Computed values

Sc6TaO12 (space group R-3) by r2SCAN => dω/dP of the highest-frequency phonon 7.2 cm-1/GPa, Grüneisen parameter of the highest-frequency mode 1.47, volumetric elastic modulus 158 GPa
CuAu-ordered In₀.₅Al₀.₅As (space group P-4m2) by r2SCAN+rVV10 => dω/dP of the highest-frequency phonon 5.1 cm-1/GPa, Grüneisen parameter of the highest-frequency mode 0.99, lowest mode gamma of vibrations at 50 cm-1 or higher -1.6, volumetric elastic modulus 69 GPa
TaLaO₄ (space group Cmc2₁) by r2SCAN => dω/dP of the highest-frequency phonon 2.3 cm-1/GPa, Grüneisen parameter of the highest-frequency mode 0.36, lowest mode gamma of vibrations at 50 cm-1 or higher -0.32, volumetric elastic modulus 127 GPa
In2S3 (space group Cmc21) by r2SCAN+rVV10 => dω/dP of the highest-frequency phonon 5.5 cm-1/GPa, Grüneisen parameter of the highest-frequency mode 0.53, lowest mode gamma of vibrations at 50 cm-1 or higher 0.0, volumetric elastic modulus 35 GPa [experimental value: In2S3 (I41/amd): bulk modulus = 57 GPa (powder, 300 K, synchrotron X-ray diffraction in a diamond anvil cell)]